We ran HSE06 on orthorhombic Zn₂BaAs₂ and found that its theoretical E_gap is 0.78 eV. Experiment gives Zn2BaAs2 (tetragonal ThCr2Si2-type (beta), I4/mmm) a band gap of 0.23 eV (ceramic, four-probe dc conductivity). We ran HSE06 on Y₂GeAt₂ (space group R-3m, no. 166) and found that its theoretical E_gap is 0.56 eV. We ran HSE06 on Rb3YU2Se6 (space group C2/m) and found that its theoretical E_gap is 1.26 eV. When Al3BC (space group P63/mmc) is calculated with HSE06, the theoretical E_gap is 0.99 eV. We ran GW (G₀W₀@HSE06) on ZnRuO4 (space group P2/c) and found that its theoretical E_gap is 1.06 eV. When OsCs₂Cl₅F (space group I4mm, no. 107) is calculated with HSE06, the theoretical E_gap is 1.85 eV. We ran HSE06 on NpCu₂Ag₂S₄ (space group C2/m, no. 12) and found that its theoretical E_gap is 1.33 eV. We ran HSE06 on CeLa₂K₃S₆ (space group C2/m, no. 12) and found that its theoretical E_gap is 3.03 eV. When NaScSnCl6 (space group P-31c) is calculated with HSE06, the theoretical E_gap is 3.54 eV. We ran r2SCAN on Al₃Cu₂Ce (space group P6/mmm, no. 191) and found that its theoretical E_gap is 0.00 eV. When Ag₂Te₃ (space group Immm, no. 71) is calculated with HSE06, the theoretical E_gap is 0.00 eV. We ran HSE06 on FeCl₂F (space group Pnna, no. 52) and found that its theoretical E_gap is 2.74 eV. We ran HSE06 on (NO2)RuF6 (space group Cmmm) and found that its theoretical E_gap is 3.85 eV. We ran HSE06 on Rh₂RuPaH (space group P4/mmm, no. 123) and found that its theoretical E_gap is 0.00 eV. We ran HSE06 on ordered In₀.₈Ga₀.₂Br (space group I4/m, no. 87) and found that its theoretical E_gap is 1.87 eV. When GdLiCs₂I₆ (space group Fm-3m, no. 225) is calculated with HSE06, the theoretical E_gap is 3.78 eV. We ran HSE06 on AlGaCa₂O₅ (space group Ima2, no. 46) and found that its theoretical E_gap is 4.48 eV. We ran r2SCAN on Al₃AgSc₄ (space group Pmmm, no. 47) and found that its theoretical E_gap is 0.00 eV. When Rh₃Ce₂Ge₅ (space group Ibam, no. 72) is calculated with r2SCAN, the theoretical E_gap is 0.00 eV. As measured, it has a band gap of 0 eV (a metal, no gap). We ran HSE06 on LiAcC₂N₄ (space group P2₁/m, no. 11) and found that its theoretical E_gap is 4.48 eV. When Au₃K₂RbSb₂ (space group R-3m, no. 166) is calculated with r2SCAN+rVV10, the theoretical E_gap is 1.13 eV. We ran HSE06 on rock-salt calcium sulfide and found that its theoretical E_gap is 3.41 eV. Experimentally, it has a band gap of 4.43 eV (roughly, an indirect gap between Γ and X, at an unstated temperature). When AgYCaTe₂S (space group Cmcm, no. 63) is calculated with HSE06, the theoretical E_gap is 1.48 eV. When Cs2CdZn3F12 (space group R-3m) is calculated with HSE06, the theoretical E_gap is 0.00 eV. When BaY3F11 (space group Pmma) is calculated with HSE06, the theoretical E_gap is 7.74 eV. When C₁₇H₁₃FO₂ (space group P-1, no. 2) is calculated with HSE06, the theoretical E_gap is 3.35 eV. We ran HSE06 on La2Ta3O8S2 (space group Pnnm) and found that its theoretical E_gap is 1.82 eV. We ran r2SCAN on Mo₄Lu₂O₁₅ (space group P2₁/c, no. 14) and found that its theoretical E_gap is 3.72 eV. We ran r2SCAN on BiSnPt₂ (space group Pmmn, no. 59) and found that its theoretical E_gap is 0.00 eV. When AlAg₂Sr (space group R-3m, no. 166) is calculated with r2SCAN, the theoretical E_gap is 0.00 eV. We ran HSE06 on NpRhPr₂O₈ (space group P-1, no. 2) (remark: 4f levels left out) and found that its theoretical E_gap is 1.63 eV. We ran HSE06 on CuAm₂S₂O₁₄Te₂ (space group P-1, no. 2) and found that its theoretical E_gap is 3.40 eV.